DFT results

hexagonal KPb2C2O6F [P6_3/mmc] / r²SCAN+rVV10 / electron effective mass: 0.58 electron masses
3R-NbS2 [R3m] / r²SCAN+rVV10 / bulk modulus: 51 GPa; vs experiment: bulk modulus = 57 GPa (3-layer polytype, powder X-ray diffraction in a diamond anvil cell to 14 GPa)
tetragonal Al7AuSr2 [P4mm] / DFT-r2SCAN / resistivity times mean free path along worst axis: 66.0 ×10⁻¹⁶ Ω m²
orthorhombic Tl5PSe4Br2 [Amm2] / r²SCAN+rVV10 / nearest neighbours (P–Se): 2.21 Å / nearest neighbours (Tl–Se): 3.17 Å / nearest neighbours (Tl–Br): 3.22 Å
Al2Te5 [Cmc21] / r²SCAN+rVV10 / formation energy: -0.38 eV per atom
Ca2La2MgTi3O12 [P1] / r²SCAN shifted to the HSE06 gap / refractive index at long wavelengths: 2.16 / electronic permittivity: 4.67 / refractive index at 589 nm: 2.23 / birefringence at long wavelengths: 0.026 / birefringence at 589 nm: 0.028 / Abbe number: 25
tetragonal AlNi5Sb [P4/mmm] / DFT-r2SCAN / resistivity times mean free path along worst axis: 26.0 ×10⁻¹⁶ Ω m²
monoclinic C14H14ClN3O2 [P2_1] / r²SCAN+rVV10 / electron effective mass: 4.50 electron masses
triclinic NiCs4P2S8 [P-1] / r²SCAN+rVV10 / field gradient Vzz (Ni): -17.9 ×10²¹ V/m² / field gradient's asymmetry (Ni): 0.03 / quadrupole coupling size (Ni): 70.1 MHz / highest NQR line (Ni): 35.0 MHz / field gradient Vzz (P): 2.23 ×10²¹ V/m² / field gradient's asymmetry (P): 0.98
monoclinic IrZnCaO5 [C2/c] / DFT-r2SCAN / largest spin moment within a sphere: 1.03 μB / best other order less best altermagnet: -26 meV per magnetic atom
rhombohedral ordered Sr0.75Ca0.25Zn2 [R3m] / DFT-r2SCAN (remark: metallic, and in good metals electrons carry most of the heat) / bulk over shear modulus: 1.80 / longitudinal sound speed: 3.84 km/s / transverse sound speed: 2.17 km/s / mean sound speed: 2.41 km/s / Debye temperature: 258 K / minimum lattice thermal conductivity: 0.59 W/(m K)
monoclinic FeMnI6 [C2/m] / r²SCAN+U+rVV10 / magnetic moment: 0.00 μB per atom
IrSbSe [Pca21] / DFT-r2SCAN / hole mass (along b): 0.42 m_e / hole mass (along a): 0.50 m_e / hole mass (along c): 0.61 m_e
Ba3Pd4Ag2 [C2/m] / DFT-r2SCAN / absorption of a small sphere in water (400 to 700 nm): 19 μm²/μm³ / absorption of a small sphere in water (700 to 1350 nm): 8.1 μm²/μm³
NASICON-type silver titanium phosphate / r²SCAN shifted to the HSE06 gap / onset of direct absorption at 1 per μm: 3.79 eV / theoretical onset above band gap: 0.06 eV / onset of direct absorption at 10 per μm: 4.04 eV / direct absorption at 589 nm: 0.00 per μm / efficiency of an ideal solar cell 0.5 μm thick by direct absorption: 0.3 %
trigonal Pb4AtBr7 [P3m1] / r²SCAN+rVV10 / volume: 36.2 Å³ per atom